formula & symmetry & system & theory & calculated band gap [eV] & lab value \\
\hline
monoclinic AlVNa$_{2}$O$_{4}$ & C2/m & antiferromagnetic order between adjacent (001) planes & HSE03 & 2.50 & - \\
tetragonal AlCuTe$_{2}$ & I$\bar{4}$2d & -1.2% uniaxial deformation along [110] & HSE06 hybrid DFT & 1.97 & unstrained AlCuTe2 (I-42d): band gap 2.06 eV \\
MoSeS & - & 2D sheet & SCAN & 1.65 & - \\
tetragonal Sn$_{2}$PbBaO$_{6}$ & P4/mmm & +1.6% uniaxial deformation along [110] & r2SCAN meta-GGA & 1.78 & - \\
GaAl3PSbAs2 & Amm2 & +3.6% biaxial strain in the (001) plane, other dimensions held & r2SCAN+D4 & 0.89 & - \\
monoclinic AlGa$_{3}$In$_{2}$As$_{6}$ & Cm & - & HSE06 hybrid DFT & 1.03 & - \\
orthorhombic Zr$_{2}$HfO$_{6}$ & Immm & under 3 GPa pressure & DFT (PBE) & 3.43 & - \\
tetragonal MoTiSr$_{2}$O$_{6}$ & I4/m & (110) in-plane biaxial strain of +2% & HSE06 hybrid DFT & 0.00 & - \\